Crystal & Space group & System & lab value & Functional & Remark & Result \\
\hline
NiTeSe & P3m1 & neutral tellurium vacancy defect, 27-atom cell & - & r²SCAN+D3(BJ) & - & electronic density of states near the Fermi level (within about 0.4 eV) 0.524 states/eV per atom \\
indium monosulfide & C2/m & isolated sheet, 1 layer & - & DFT-LDA & - & VBM depth below vacuum 5.87 eV \\
(11-20)-oriented ordered In0.5Ga0.5N surface & P3m1 & 10.0 Å film & In0.5Ga0.5N (alloy, wurtzite, P63mc): band gap 1.75 eV (film, 295 K, optical absorption) & HSE06@PBE & - & theoretical band gap E_g 1.74 eV \\
FeCoNi & P3m1 & - & - & EAM (force field) & - & elastic modulus C44 48.60 GPa \\
(11-20)-oriented LiCuPb surface & P6_3/mmc & 4.7 Å film & - & r²SCAN & - & work function φ 3.98 eV \\
Na2Zn2S3 & P2_1/c & - & Na2Zn2S3 (C2/c): band gap 3.6 eV (powder, diffuse reflectance) & HSE06@PBE & - & theoretical smallest direct gap 3.215 eV \\
rhombohedral aluminum carbide & R-3m & silicon on the aluminum site (site 1 of 2), 1 in 16 & - & HSE & doubtful & net spin magnetisation per cell 0.001 μ_B; highest spin moment of any atom 0.000 μ_B \\
GeHf3Si2N8 & Pm & - & - & GGA-PBEsol & - & m_e* 0.48 mₑ \\
TaMo3S8 & P-6m2 & - & - & r²SCAN+D3(BJ) & - & lattice constant a 3.210 Å; unit-cell parameter c 24.56 Å \\
nickel bromide & R-3m & isolated sheet, 2 layers & - & HSE03 & - & highest spin moment of any atom 1.586 μ_B \\
manganese(II) oxide & - & (110) surface slab, about 9 Å thick, with Cd for the outermost Mn & - & GGA-PBE & - & total magnetic moment per atom 1.43 Bohr magnetons per atom \\
Ga5AlN6 & Cm & neutral nitrogen vacancy defect (site 2 of 6), 24-atom cell & - & r²SCAN & doubtful & net spin magnetisation per cell 0.292 μ_B; highest spin moment of any atom 0.016 μ_B \\
Ti3Co3SiGe2 & P-6 & - & - & WC & - & electronic density of states near the Fermi level (within about 0.4 eV) 0.769 states/eV per atom; spin polarization near the Fermi level 2.69 %; highest spin moment of any atom 0.145 μ_B \\
lithium hexafluorobismuthate & R-3 & hafnium on the bismuth site, 1 in 4 & - & GGA-PBE & - & energy of substitution -6.88 eV \\
baddeleyite-type NbNO & P21/c & (001) surface, 7.6 Å film & - & PBE0@PBE & - & VBM depth below vacuum 7.88 eV \\
In2AlGaSe2Te2 & Pm & - & - & PBE+D3(BJ) & - & highest zone-center phonon frequency of the computed cell 351.1 1/cm; enthalpy of mixing ΔH_mix from the Pm end members InGaSeTe and InAlSeTe 14.82 meV atom⁻¹ \\